{"compound": "(010)-oriented orthorhombic Au2O3 surface", "space_group": "#43", "system": "t_film = 9.6 Å", "method": "HSE06@PBE", "CBM depth below vacuum [eV]": 6.24}
{"compound": "(11-20)-oriented 3R-LaCuO2 surface", "system": "t_film = 5.7 Å", "method": "PBE+U+D3(BJ)", "CBM depth below vacuum [eV]": 1.10}
{"compound": "orthorhombic ordered W0.5Mo0.5O3", "space_group": "#38", "system": "2D form, 1 monolayer", "method": "r²SCAN", "remark": "doubtful", "CBM depth below vacuum [eV]": 8.04}
{"compound": "(001)-oriented orthorhombic Sc2InN3 surface", "space_group": "#71", "system": "t_film = 19.4 Å", "method": "rev-vdW-DF2", "CBM depth below vacuum [eV]": 3.57}
{"compound": "(11-20)-oriented trigonal In3NP2 surface", "space_group": "#156", "system": "t_film = 5.9 Å", "method": "GGA-PBEsol", "CBM depth below vacuum [eV]": 4.50}
{"compound": "(0001)-oriented phenacite-type Ge3N4 surface", "system": "t_film = 4.6 Å", "method": "GGA-PBE", "CBM depth below vacuum [eV]": 5.59}
{"compound": "greenockite (CdS)", "system": "(10-10) facet, t_film = 10.7 Å", "method": "LDA", "CBM depth below vacuum [eV]": 4.85, "expt.": "CdS (P63mc): electron affinity 4.8 eV (single crystal, photoemission)"}
{"compound": "(010)-oriented monoclinic ordered In0.75Ga0.25Sb surface", "space_group": "#8", "system": "t_film = 9.2 Å", "method": "vdW-DF-cx", "CBM depth below vacuum [eV]": 3.81}
{"compound": "ordered Hf0.5Zr0.5S3", "system": "2D form", "method": "r²SCAN+rVV10", "CBM depth below vacuum [eV]": 4.81}
{"compound": "InTe", "system": "2D form", "method": "PBE+D3", "CBM depth below vacuum [eV]": 3.72}
{"compound": "(10-10)-oriented CsNiCl3-type CsCdBr3 surface", "system": "t_film = 19.8 Å", "method": "GGA-PBEsol", "CBM depth below vacuum [eV]": 2.81}
{"compound": "monoclinic SnSSe", "space_group": "#12", "system": "2D form, 1 monolayer", "method": "r²SCAN+D3(BJ)", "CBM depth below vacuum [eV]": 5.21}
{"compound": "ordered WSe1.5S0.5", "system": "arsenic dopant on a sulfur site (AsS) in a sheet, 25% As doping", "method": "HSEsol", "remark": "doubtful", "CBM depth below vacuum [eV]": 5.09}
{"compound": "monoclinic BiSb3Te6", "space_group": "#6", "system": "2D form, number of layers: 2", "method": "PBE+D3(BJ)", "CBM depth below vacuum [eV]": 4.31}
{"compound": "(001)-oriented monoclinic NiNbO4 surface", "space_group": "#13", "system": "t_film = 9.9 Å", "method": "r²SCAN", "CBM depth below vacuum [eV]": 6.98}
{"compound": "GaAlNAs", "space_group": "P3m1", "system": "(11-20) surface, 7.0 Å film", "method": "r²SCAN", "CBM depth below vacuum [eV]": 3.76}
{"compound": "InGaSSe", "space_group": "P3m1", "system": "sheet, 1 layer", "method": "HSE06@PBE", "CBM depth below vacuum [eV]": 4.21}
{"compound": "(010)-oriented monoclinic Ba2LaNbO6 surface", "space_group": "#12", "system": "t_film = 9.1 Å", "method": "GGA-PBEsol", "CBM depth below vacuum [eV]": 2.89}
{"compound": "Al3PAs2", "space_group": "P3m1", "system": "(11-20) surface, 4.0 Å film", "method": "GGA-PBE", "CBM depth below vacuum [eV]": 3.72}
{"compound": "(010)-oriented orthorhombic ordered Si0.75Ge0.25 surface", "space_group": "#44", "system": "12.9 Å slab, dangling bonds saturated with H", "method": "LDA", "CBM depth below vacuum [eV]": 4.04}
{"compound": "rhombohedral Zn2PBr", "space_group": "#160", "system": "2D form, number of layers: 2", "method": "PBE+D3(BJ)", "remark": "doubtful", "CBM depth below vacuum [eV]": 4.02}
{"compound": "(11-20)-oriented ferroelectric LiTaO3 surface", "system": "t_film = 5.1 Å", "method": "GGA-PBEsol", "CBM depth below vacuum [eV]": 2.48}
{"compound": "BaCa2S3", "space_group": "P-3m1", "system": "(11-20) surface, 6.2 Å film", "method": "HSE06@PBE", "CBM depth below vacuum [eV]": 1.98}
{"compound": "ordered Sb2Se1.5Te1.5", "system": "sulfur dopant on a selenium site (SSe) (6-fold site) in a sheet, on 1 of 6 sublattice sites", "method": "r²SCAN", "CBM depth below vacuum [eV]": 4.55}